{"compound": "MnLaGe", "space_group": "P4/nmm, #129", "system": "+2% uniaxial strain along [001]", "method": "BEEF-vdW", "electronic DOS in a window of about ±0.2 eV centered on the Fermi energy [states/eV per atom]": 0.838, "spin polarization near E_F [%]": -68.76, "maximum site-projected spin moment [μB]": 2.226, "strain energy [meV atom⁻¹]": 0.618, "σ (uniaxial, tension positive) [GPa]": 0.554, "lab value": "unstrained MnLaGe (P4/nmm): ordered moment = 3.58 μB (for Mn, 2 K, neutron powder diffraction)"}
{"compound": "Pt5Cu", "space_group": "P-62m", "system": "+1.8% shear strain between [0001] and [1-100]", "method": "HSEsol", "electronic DOS in a window of about ±0.2 eV centered on the Fermi energy [states/eV per atom]": 1.170, "strain energy [meV atom⁻¹]": 0.598, "tangential stress [GPa]": 0.679}
{"compound": "IrBr2I2", "space_group": "Cmmm", "method": "LDA", "electronic DOS in a window of about ±0.2 eV centered on the Fermi energy [states/eV per atom]": 0.953}
{"compound": "Ag5GaAs", "space_group": "P4/mmm", "method": "OFR2", "electronic DOS in a window of about ±0.2 eV centered on the Fermi energy [states/eV per atom]": 0.317}
{"compound": "Co3MoSi4", "space_group": "R3, #146", "method": "LDA (VWN)", "electronic DOS in a window of about ±0.2 eV centered on the Fermi energy [states/eV per atom]": 0.738}
{"compound": "HgZnPb2Te4", "space_group": "P2/m, #10", "system": "at 6 GPa", "method": "PBEsol", "electronic DOS in a window of about ±0.2 eV centered on the Fermi energy [states/eV per atom]": 0.277}
{"compound": "Al3CuCo2", "space_group": "P4/mmm, #123", "system": "-0.75% biaxial strain in the (100) plane", "method": "PBEsol", "electronic DOS in a window of about ±0.2 eV centered on the Fermi energy [states/eV per atom]": 0.418, "strain energy [meV atom⁻¹]": 1.145, "average in-plane normal stress (+ tensile, − compressive) [GPa]": -2.061}
{"compound": "IrRu7", "space_group": "Fm-3m", "system": "on the lattice of IrNi7", "method": "WC", "electronic DOS in a window of about ±0.2 eV centered on the Fermi energy [states/eV per atom]": 0.708}
{"compound": "GaNi2PtSc4", "space_group": "R-3m, #166", "method": "WC", "electronic DOS in a window of about ±0.2 eV centered on the Fermi energy [states/eV per atom]": 0.657}
{"compound": "Co2NbTaSi4", "space_group": "P-4m2, #115", "method": "OFR2", "electronic DOS in a window of about ±0.2 eV centered on the Fermi energy [states/eV per atom]": 0.784}
{"compound": "WNi7", "space_group": "Fm-3m", "method": "OFR2", "electronic DOS in a window of about ±0.2 eV centered on the Fermi energy [states/eV per atom]": 0.969, "spin polarization near E_F [%]": -35.24}
{"compound": "Hf2CS MAX phase", "space_group": "P63/mmc, #194", "system": "-1% biaxial strain in the (0001) plane", "method": "BEEF-vdW", "electronic DOS in a window of about ±0.2 eV centered on the Fermi energy [states/eV per atom]": 0.177, "strain energy [meV atom⁻¹]": 3.191, "average in-plane normal stress (+ tensile, − compressive) [GPa]": -3.425}
{"compound": "Nb5Se4", "space_group": "I4/m", "method": "HSE06", "electronic DOS in a window of about ±0.2 eV centered on the Fermi energy [states/eV per atom]": 0.385}
{"compound": "Cu2MgBaP2", "space_group": "P-3m1, #164", "method": "HSE06", "electronic DOS in a window of about ±0.2 eV centered on the Fermi energy [states/eV per atom]": 0.027}
{"compound": "VNbF6", "space_group": "Fm-3m, #225", "method": "PBEsol", "remark": "not the ground state", "electronic DOS in a window of about ±0.2 eV centered on the Fermi energy [states/eV per atom]": 0.787, "spin polarization near E_F [%]": -76.28, "maximum site-projected spin moment [μB]": 1.897}
{"compound": "Ni4Ta3", "space_group": "I4/mmm, #139", "system": "+1% uniaxial strain along [100]", "method": "PBEsol", "electronic DOS in a window of about ±0.2 eV centered on the Fermi energy [states/eV per atom]": 0.515, "strain energy [meV atom⁻¹]": 0.640, "σ (uniaxial, tension positive) [GPa]": 1.497}
{"compound": "SnGaFe4Os2", "space_group": "Amm2, #38", "system": "+1.2% biaxial strain in the (010) plane", "method": "LDA", "electronic DOS in a window of about ±0.2 eV centered on the Fermi energy [states/eV per atom]": 1.120, "spin polarization near E_F [%]": -15.68, "maximum site-projected spin moment [μB]": 2.096}
{"compound": "Ag7In", "space_group": "Fmmm", "method": "rMS-RPBEl", "electronic DOS in a window of about ±0.2 eV centered on the Fermi energy [states/eV per atom]": 0.282}
{"compound": "MgCa3O", "space_group": "Pm-3m, #221", "method": "OFR2", "electronic DOS in a window of about ±0.2 eV centered on the Fermi energy [states/eV per atom]": 0.531}
{"compound": "PtCr7", "space_group": "I4/mmm, #139", "method": "SOGGA11", "remark": "doubtful", "electronic DOS in a window of about ±0.2 eV centered on the Fermi energy [states/eV per atom]": 0.904, "spin polarization near E_F [%]": 51.89, "maximum site-projected spin moment [μB]": 1.754}
{"compound": "In5CN4", "space_group": "I4/m, #87", "system": "+0.75% biaxial strain in the (110) plane", "method": "GAM", "electronic DOS in a window of about ±0.2 eV centered on the Fermi energy [states/eV per atom]": 0.515}
{"compound": "PdCo4Fe", "space_group": "P6/mmm, #191", "method": "HSE06", "electronic DOS in a window of about ±0.2 eV centered on the Fermi energy [states/eV per atom]": 0.385, "spin polarization near E_F [%]": -46.65, "maximum site-projected spin moment [μB]": 3.302}
{"compound": "Ti2RuRh5", "space_group": "I4/mmm", "method": "r²SCAN", "electronic DOS in a window of about ±0.2 eV centered on the Fermi energy [states/eV per atom]": 0.979}
{"compound": "Ga3Co3MoTi", "space_group": "P-4m2, #115", "method": "TM", "electronic DOS in a window of about ±0.2 eV centered on the Fermi energy [states/eV per atom]": 0.645}